First-principles data

Task: estimate the r2SCAN meta-GGA result for Ag1 Cd1 P1 S4 (space group I-4) (keeping the NaCdPS4 lattice).
Answer: theoretical bandgap energy 2.01 eV

Q: What does r²SCAN+D3(BJ) give for Ta2WS4Te2 (space group P3m1)?
A: The theoretical bandgap energy is 0.00 eV.

Task: estimate the HSE06 hybrid DFT result for stannite Cu2ZnSiS4 (space group I-42m) (-1.6% isotropic strain within the (110) plane).
Answer: theoretical bandgap energy 2.53 eV
Experiment gives unstrained Cu2ZnSiS4 (orthorhombic, wurtzite-derived, Pmn21) a band gap of 3.04 eV.

Task: estimate the r2SCAN meta-GGA result for Ag1 Ca1 Si2 Zn1 (space group F222) (I-4m2 ordering).
Answer: theoretical bandgap energy 0.00 eV

Q: What does r²SCAN+SOC give for O1 Sn1 (space group P-62m)?
A: The theoretical bandgap energy is 0.00 eV.
Measurements on O1 Sn1 (P4/nmm) find a band gap of 0.7 eV.

Task: estimate the DFT (PBEsol) result for Ga2AlN3 (space group P3m1) (+2% biaxial strain in the (0001) plane, other dimensions held).
Answer: theoretical bandgap energy 2.20 eV
Experiment gives Ga2AlN3 (alloy, P63mc) a band gap of 4.09 eV (film, photoluminescence peak).

Q: What does HSE06 hybrid DFT give for Al4 Co1 Ir2 Ni1 (space group P4/mmm)?
A: The theoretical bandgap energy is 0.00 eV.

Task: estimate the r2SCAN meta-GGA result for Y5InN6 (space group P2/m).
Answer: theoretical bandgap energy 1.08 eV